DFT results

Q: What does DFT (PBEsol) give for TaZnGa₂ [P4/mmm]?
A: The net spin moment is 0.00 μB per atom.

Task: estimate the r2SCAN meta-GGA result for ordered PtCd₀.₅Zn₀.₅ [P4/mmm].
Answer: cell volume per atom 15.6 Å³ per atom
In experiments on it, the volume is 15.22 Å³/atom (diffraction).

Q: What does r²SCAN+rVV10 give for the (010) surface of In2Ge2O7 [P21/c] (remark: about 0.5 eV more on a face of like energy)?
A: The semilocal IP is 8.19 eV and the CBM depth below vacuum (semi-local functional) is 5.53 eV.

Q: What does r²SCANh give for Y7Sc4SbN12 [P3m1]?
A: The crystal density is 5.56 g/cm^3 and the signed distance to the hull of all other phases (positive above) is 141 meV per atom.

Task: estimate the r²SCAN+rVV10 result for PbSn₃(SO₄)₄F₈ [P1].
Answer: bulk modulus B 48 GPa

Task: estimate the r2SCAN meta-GGA result for HfZr₂C₃ [C2/m].
Answer: net spin moment 0.00 μB per atom

Q: What does rev-vdW-DF2 give for YAsS₃ [Cmc2₁]?
A: The crystal density is 3.66 g/cm^3 and the signed distance to the hull of all other phases (positive above) is 79 meV per atom.

Task: estimate the HSE06 hybrid DFT result for HfP₂S₇ [P6₂22].
Answer: formation energy per atom -0.70 eV/atom

Task: estimate the r2SCAN meta-GGA result for Zr₁₂As₁₃ [P3̄m1].
Answer: formation energy per atom -1.26 eV/atom

Q: What does r2SCAN meta-GGA give for TaPt5 [Cmmm] (no spin)?
A: The computed E_g is 0.00 eV.

Q: What does r2SCAN meta-GGA give for a Pb₂Y₁₅In₁₅O₄₈(111) slab [P1]?
A: The surface energy γ is 1.25 J/m².

Q: What does r2SCAN meta-GGA give for CoRuAu₂Al₃ [Cmcm] (spin polarization neglected)?
A: The formation energy per atom is -0.51 eV/atom.

Q: What does r2SCAN meta-GGA give for CaCd₂ZnS₄ [Pc]?
A: The formation energy per atom is -1.17 eV/atom.

Task: estimate the r²SCANh result for LiNb₈O₁₆ [P1̄] (remark: the magnetic order is undecided).
Answer: largest local moment 0.18 Bohr magnetons and saturation magnetic polarisation J_s 0.04 T

Task: estimate the r²SCAN+rVV10 result for (As₄S₆)(S₈)₃ [R3].
Answer: crystal density 2.23 g/cm^3, signed distance to the hull of all other phases (positive above) 38 meV per atom and cohesive energy (E_coh) 3.09 eV/atom

Task: estimate the r2SCAN meta-GGA result for CaLuYO₄ [Pnma].
Answer: bulk modulus B 140 GPa

Task: estimate the r2SCAN meta-GGA result for Ti₂V₃CrB₂C₄ [Pmmn].
Answer: crystal density 5.56 g/cm^3, signed distance to the hull of all other phases (positive above) 24 meV per atom, cohesive energy (E_coh) 6.55 eV/atom and electronic density of states at the Fermi level N(E_F) 0.40 per eV per atom

Task: estimate the HSE06 hybrid DFT result for Cr17FeSi36 [P4/mmm].
Answer: computed E_g 0.00 eV

Task: estimate the HSE06 hybrid DFT result for Rb₂TeBrClF₄ [P1̄].
Answer: computed E_g 4.76 eV

Q: What does the study of adsorption in HSE06 (starting from r²SCAN's structures) give for an ordered Mg₀.₇₅Zn₀.₂₅O(010) slab [Pmn2₁]?
A: The hybrid-DFT (HSE06) adsorption energy for *H is 0.29 eV.

Task: estimate the rev-vdW-DF2 result for Ta2NbS6 [C2/m].
Answer: cell volume per atom 19.8 Å³ per atom

Q: What does DFT (PBEsol) give for the (013) surface of WPt2 [Immm]?
A: The work function is 5.34 eV.

Task: estimate the r2SCAN meta-GGA result for a Ni₅Al₆(123) slab [Immm] (spin polarization neglected).
Answer: work function 4.77 eV

Q: What does r²SCAN+rVV10 give for AlSiCN [P3m1]?
A: The formation energy per atom is -0.97 eV/atom.

Q: What does r²SCAN+rVV10 give for CuHg₂Be₂GaTe₆ [P222₁]?
A: The formation energy per atom is -0.30 eV/atom.

Q: What does r2SCAN meta-GGA give for Ni15Au6Si [P3] (remark: the magnetic order is undecided)?
A: The largest local moment is 0.86 Bohr magnetons, the saturation magnetic polarisation J_s is 0.40 T, the abs(P(E_F)) is 61 % and the energy of the lowest non-ferromagnetic order relative to the ferromagnetic state is 1 meV per magnetic atom.

Task: estimate the r2SCAN meta-GGA result for TiWCo₆ [P4/mmm].
Answer: formation energy per atom -0.01 eV/atom

Task: estimate the r2SCAN meta-GGA result for K2BaIrO4 [I-4m2].
Answer: crystal density 5.53 g/cm^3 and signed distance to the hull of all other phases (positive above) -34 meV per atom

Q: What does r2SCAN meta-GGA give for W₃Ni₄Pt₂ [P2₁/m]?
A: The shear modulus is 102 GPa and the E is 274 GPa.

Q: What does r2SCAN meta-GGA give for an YAlO₃ perovskite(100) slab?
A: The surface energy γ is 1.81 J/m².

Q: What does r2SCAN meta-GGA give for MgS [F-43m]?
A: The bulk modulus B is 60 GPa.
In experiments on MgS (Fm-3m), the bulk modulus is 78.9 GPa.

Q: What does r2SCAN meta-GGA give for ordered MgTe₀.₂Se₀.₆S₀.₂ [R3̄m]?
A: The formation energy per atom is -1.38 eV/atom.